Compound, Space group, Case, Method, Remark, Result, expt.
ScHF2, P4/mmm, "O substituting for F, 25% O", PBEsol, -, cell parameter a 3.965 Å; mean distance between the dopant and its 2 nearest neighbours 1.505 Å; relative change in volume per atom -4.563 %, -
Ge3Si3N8, R3, "O_N (next to 3 Si), 1-in-16 replacement", PBEsol, -, substitution energy E_sub 0.5 eV, -
cobalt nickel silicide CoNiSi4, I4_1/amd, "(110) facet, slab thickness = 7.6 Å", PBEsol, doubtful: it includes the strain energy of another functional's geometry, surface energy γ 1.8 J/m^2, -
elpasolite K2LiAlF6, Fm-3m, -, PBE0@PBE, -, calculated energy gap 10.5 eV, -
Cu-Al compound Cu2Al3, R-3m, "(10-11) facet, slab thickness = 4.9 Å", PBE, doubtful, "near-Fermi-level density of states (DOS, window half-width ≈ 0.2 eV) 0.287 states/eV per atom", -
SnSSe, P63mc, "sheet, 2 layers", PBE+D3(BJ), -, average nearest-neighbor distance ⟨d_NN⟩ 2.642 Å; thickness excluding van der Waals radii 8.986 Å; average spacing between adjacent layers 5.906 Å, -
ZnSnO3, C2/m, "(001) surface, 15.3 Å film", WC, -, E_vac − E_VBM 7.6 eV, -
Sc2Y2AlN5, R3m, -, PBE, -, calculated E_LUMO − E_HOMO 0.115 eV, -
Si4C3Ge, Amm2, "Va_Si^{0} (next to 3 C), 32 atoms/cell", PBEsol, -, "near-Fermi-level density of states (DOS, window half-width ≈ 0.4 eV) 0.091 states/eV per atom", -
MnFeAlGaF10, Cm, -, SevenNet-l3i5 (machine-learned potential), -, cell volume per atom 13 Å3/atom, -
NiAs-type vanadium monophosphide (10-10) surface, -, slab thickness = 10.7 Å, LDA, -, "near-Fermi-level density of states (DOS, window half-width ≈ 0.2 eV) 0.884 states/eV per atom", -
Cd5S2Se2Te, I-4m2, "(100) surface, 8.6 Å film", r2SCAN, -, E_vac − E_VBM 5.7 eV, -
GeSe2 (germanium(IV) selenide), P-3m1, "O_i^{0}, supercell of 27 atoms, under selenium-rich conditions", SevenNet-0 (machine-learned potential), doubtful: it includes the strain energy of another functional's geometry, defect formation energy -0.2 eV, -
δ′-niobium(III) nitride, -, -, revPBE, -, calculated energy gap 0.0 eV, "NbN (Fm-3m): band gap 0 eV (a metal, no gap)"
vacancy-ordered double perovskite rubidium hexabromostannate(IV), -, "Te_Br, Te doping level: 16.7%", PBE, -, total spin magnetic moment of the cell 1 μB; maximum local spin moment 0.352 μB, -
hexagonal tungsten silicide, P6_222, "Nb_W, 1-in-9 replacement", optB88-vdW, doubtful: it includes the strain energy of another functional's geometry, substitution energy E_sub -1.1 eV, -
beta-cristobalite silicon(IV) oxide (110) surface, I-42d, slab thickness = 8.9 Å, PBE, -, average nearest-neighbor distance ⟨d_NN⟩ 1.597 Å; vertical distance between the film's topmost and bottommost nuclei 8.346 Å; minimum atomic pair distance r_min 1.527 Å, -
NaIn, Pm-3m, -, PET-OMat-S (machine-learned potential), -, cell volume per atom 27 Å3/atom, NaIn (Fd-3m): volume 24.63 Å³/atom (diffraction)
CoPd, P-6m2, -, PBE, -, magnetic moment per atom 1.1 μB per atom, "CoPd (alloy, Fm-3m): saturation moment per atom 1.165 μB (magnetic induction)"
GeSi2, P3m1, "Al substituting for Si (next to 4 Si), 1 in 16", r2SCAN, -, substitution energy E_sub 0.9 eV, -
SnPtS2Se2, C2/m, "2D sheet, thickness of 2 layers", PBE+D3(BJ), -, E_vac − E_VBM 5.3 eV, -
t-hafnium(IV) oxide (100) surface, -, slab thickness = 9.0 Å, r2SCAN, -, electron affinity χ 1.7 eV, HfO2 (phase not stated): electron affinity 2.5 eV
HfZrSn4S8Se4, Cm, -, r2SCAN+rVV10, doubtful, electron band mass 0.54 m_0, -
Nb3Mo4, C2/m, "(110) surface, 13.1 Å film", PBE, -, calculated energy gap 0.0 eV, -